In experiments on NiTiO3 (R-3), the formation enthalpy is -1202 kJ/mol, or -2.492 eV/atom (298 K, Kubaschewski's thermochemical tables).
Q: What does HSE06 hybrid DFT give for ilmenite NiTiO3 [R-3] (remark: not the ground state; doubtful: it includes the strain energy of another functional's geometry)?
A: The E_form is -2.5 eV/atom.